CoNiSi4 (space group R-3m), +3% uniaxial strain along [0001]
functional: PBE
density of states within about 0.2 eV of the Fermi energy: 0.204 states/eV per atom
total energy per atom referenced to zero strain: 8.956 meV/atom
longitudinal stress in uniaxial tension (+) or compression (−): 7.013 GPa

W2Ti2S3Se5 (space group Pm, #6)
functional: optB88-vdW
density of states within about 0.4 eV of the Fermi energy: 0.570 states/eV per atom

PbAl2 intermetallic (space group Immm, #71)
functional: PBE
E_form: 0.23 eV per atom

W4CoAl7 intermetallic (space group Imm2, #44)
functional: PBE
density of states within about 0.4 eV of the Fermi energy: 0.641 states/eV per atom

zinc-blende GaAs
functional: PBEsol
ν_VRH: 0.242
Vickers hardness predicted by an empirical model: 6.521 GPa
aggregate compressional wave velocity VP: 4.890 km/s
vt (polycrystal): 2.855 km/s
elastic Debye temperature θD: 333.1 K
experiment: Poisson's ratio = 0.244 (isotropic average of measured elastic constants), Knoop hardness = 750 kgf/mm², or 7.35 GPa (300 K), longitudinal speed of sound = 5.24 km/s, transverse speed of sound = 3.35 km/s (single crystal, 300 K, piezoelectrically active shear mode), Debye temperature = 345 K (cubic, 300 K)

In6AsSb5 (space group P3m1, #156), biaxially strained by +3% in the (0001) plane
functional: PBEsol
cell volume per atom: 35.0 Å3/atom

PdAuBi8 intermetallic (space group C222, #21), biaxially strained by -2% in the (100) plane
functional: PBEsol
cell volume per atom: 27.8 Å3/atom

moissanite-6H (SiC)
functional: PBE
remark: doubtful: it includes the strain energy of another functional's geometry
energy relative to the P3m1 phase: -0.14 meV/atom

zinc titanium tin oxide Zn2TiSnO6 (space group C2/m, #12)
functional: RPBE+U
electron effective mass: 0.35 m_0

hafnium vanadium nitride HfVN2 (space group P4/mmm, #123)
functional: PW91
net magnetization: 0.37 μB/atom

MoSeTe (space group P63mc, #186), biaxially strained by -1% in the (0001) plane
functional: PET-OMat-S+D3(BJ) (machine-learned potential)
cell volume per atom: 21.5 Å3/atom

TeSe11 (space group C2, #5), biaxially strained by -1.2% in the (001) plane
functional: PBE+D3(BJ)
unit-cell parameter a: 13.98 Å
b: 8.042 Å
lattice parameter c: 5.245 Å
mass per unit volume: 5.611 g cm⁻³
average nearest-neighbor distance: 2.470 Å
shortest Se–neighbor distance in the first coordination shell: 2.443 Å

barium tantalum ruthenium oxide Ba2TaRuO6 (space group P4/mmm, #123), -2% strain applied along the [100] axis
functional: PBEsol
remark: doubtful
total energy per atom referenced to zero strain: 4.874 meV/atom
longitudinal stress in uniaxial tension (+) or compression (−): -5.655 GPa

silver zinc germanide Ag3Zn3Ge2 (space group Pmm2, #25)
functional: PBE+D3
density of states within about 0.2 eV of the Fermi energy: 0.323 states/eV per atom

hexagonal close-packed Ru
functional: PW91
density of states within about 0.2 eV of the Fermi energy: 0.827 states/eV per atom
mean magnitude of the group velocity on the Fermi surface: 6.654 10⁵ m/s

InB5N5P (space group P3m1, #156)
functional: r²SCAN+rVV10
cell volume per atom: 10.5 Å3/atom

In3Ga2N4As (space group Imm2, #44)
functional: PBE
theoretical energy gap: 0.00 eV

MgAl3 intermetallic (space group Cmmm, #65), biaxially strained by +1.5% in the (001) plane
functional: PBE+D4
cell volume per atom: 17.6 Å3/atom

tantalum tungsten selenide TaWSe4 (space group P-6m2, #187), lattice fixed to that of TaWS4
functional: SCAN
theoretical energy gap: 0.00 eV

Co (space group Fm-3m, #225)
functional: LDA
net magnetization: 1.58 μB/atom
experiment: saturation moment per atom = 1.745 μB (cubic, 0 K, absolute saturation)

ordered Sc0.5In0.5N (space group P4/mmm, #123), -1% strain applied along the [110] axis
functional: HSEsol
theoretical smallest valence-to-conduction band gap at the same k-point: 2.074 eV

LaYAl2O6 (space group R32), -2.4% biaxial strain in the (0001) plane, other dimensions held
functional: PBE
remark: doubtful
total energy per atom referenced to zero strain: 20.52 meV/atom

gallium aluminum indium oxide GaAl2InO6 (space group R3, #146)
functional: HSE06@PBE
theoretical smallest valence-to-conduction band gap at the same k-point: 5.122 eV

pre-perovskite PbTiO3 (space group I4/m, #87), biaxially strained by +1.2% in the (001) plane
functional: r2SCAN
cell volume per atom: 15.0 Å3/atom
experiment: unstrained PbTiO3 (I4/m): volume = 14.65 Å³/atom (293 K, diffraction)